Simulation summary

hexagonal zinc telluride(10-10) surface (No. 186), 14.8 Å thick film
functional: HSE06@PBE
computed VBM–CBM gap: 2.48 eV
measured: ZnTe (P63mc): band gap = 2.3 eV (nanostructure, micro-photoluminescence of single nanowires at room temperature)

PtNiGe2(100) surface (No. 31), 5.4 Å thick film
functional: WC
remark: doubtful: it includes the strain energy of another functional's geometry
surface energy: 1.47 J m-2